Calculated properties

1. cubic Laves phase Ir2La, -1.2% uniaxial strain along [110]: DFT (PBE) volume 19 Å³/atom; vs experiment: unstrained Ir2La (Fd-3m): volume = 18.92 Å³/atom (diffraction)
2. GeSi8Sn3 (space group Cm, No. 8): RPBE (remark: doubtful: it includes the strain energy of another functional's geometry) formation enthalpy 0.2 eV/atom
3. Ni4ZnO5 (space group Immm), -2.25% biaxial strain in the (001) plane, other dimensions held: DFT (PBEsol) (remark: doubtful) net spin moment 0.0 μ_B/atom
4. CNTaTi (space group R3m, No. 160): DFT (PBE) volume 10 Å³/atom
5. B20 CoSi: MS2 volume 10 Å³/atom
6. ClNa (space group P6_3/mmc, No. 194), started as wurtzite: DFT (PBE) density ρ 1.742 g/cc, ⟨dNN⟩ 2.755 Å, length of lattice vector a 4.772 Å, unit-cell parameter c 5.648 Å, shortest Na–X distance (X any atom) 2.755 Å; vs experiment: ClNa (Fm-3m): density = 2.16 g/cm³ (300 K)
7. GeMg2N4Si (space group P2_1, No. 4), +1% biaxial strain in the (010) plane, other dimensions held: PBE+D3 average electron effective mass 0.29 mₑ
8. Ge3Ni3PdSi (space group Pm, No. 6): DFT (PBE) (remark: doubtful: it includes the strain energy of another functional's geometry) formation enthalpy -0.4 eV/atom
9. Ti2W2AlC3 (space group P3m1), -1% uniaxial strain along [0001]: DFT (PBE) computed bandgap energy 0.0 eV
10. AlF3 (space group Pm-3m), +2% biaxial strain in the (001) plane, other dimensions held: r2SCAN+D3(BJ) computed smallest valence-to-conduction band gap at the same k-point 9.014 eV; vs experiment: unstrained AlF3 (R-3c): band gap = 11.0 eV (approximate value)
11. CuFeSeTe (space group Pmm2, No. 25): DFT-LDA net spin moment 0.0 μ_B/atom
12. HgO2Pt (space group P2_1/c, No. 14): HSE06@PBE computed bandgap energy 1.3 eV
13. ReRuTa2 (space group Fm-3m, No. 225): PET-OMat-S (machine-learned potential) volume 16 Å³/atom
14. Mo3S8Ti (space group P-6m2, No. 187), -3% biaxial strain in the (0001) plane, other dimensions held: GFN1-xTB (tight binding) (remark: doubtful: it relaxed to a cell whose proportions differ from the given one's by over 8%) strain energy 20.03 meV/atom, mean in-plane stress σ∥ (positive = tensile) -6.443 GPa
15. MoNb3O8 (space group Cmmm, No. 65), -3% biaxial strain in the (100) plane, other dimensions held: WC density of states N(E) averaged over approximately EF ± 0.4 eV 0.418 states/eV per atom, spin polarization around the Fermi energy -1.29 %, highest spin magnetic moment among all atomic sites 1.242 μB
16. Co3Fe4Pd (space group P4/mmm, No. 123), P4/mmm order with 50% unlike pairs: DFT (PBEsol) volume 12 Å³/atom
17. L10 CoNi (space group P4/mmm), at 10 GPa: DFT (PBEsol) length of lattice vector a 2.395 Å, unit-cell parameter c 3.486 Å, density ρ 9.767 g/cc, ⟨dNN⟩ 2.395 Å, minimum first-shell distance around Ni 2.395 Å, distance from nickel to the furthest atom in its first coordination sphere 2.430 Å
18. NiAs-type MnSe, +3% biaxial strain in the (0001) plane: SevenNet-l3i5 (machine-learned potential) minimum optical phonon frequency ω_min at the Γ point (imaginary modes negative) 107.7 cm^-1
19. MoO3, sheet, +0.75% biaxial strain in its plane: HSE06@PBE ionization energy 9.6 eV
20. CaCrO2 (space group P4/mmm, No. 123): DFT (PBE) density ρ 4.229 g/cc, ⟨dNN⟩ 2.097 Å, length of lattice vector a 3.910 Å, unit-cell parameter c 3.187 Å, mean bond length between the Ca site and its 8 nearest neighbours 2.522 Å
21. Fe2CoMnNi4 (space group Pmmm): PW91 (remark: doubtful: it includes the strain energy of another functional's geometry) formation enthalpy -0.1 eV/atom
22. Al4Co2CuPt (space group P1, No. 1): r2SCAN meta-GGA density of states N(E) averaged over approximately EF ± 0.2 eV 0.649 states/eV per atom
23. PdTe2 (space group P-3m1, No. 164): PBE+D3(BJ) length of lattice vector a 4.045 Å, unit-cell parameter c 5.045 Å, density ρ 8.400 g/cc, ⟨dNN⟩ 2.710 Å; vs experiment: a = 4.037, c = 5.13 Å (X-ray diffraction), density = 8.33 g/cm³ (Cd(OH)2 (C6) type, single crystal, pycnometry)
24. O6RbScTi2 (space group I-42m, No. 121): DFT (PBEsol) computed bandgap energy 1.9 eV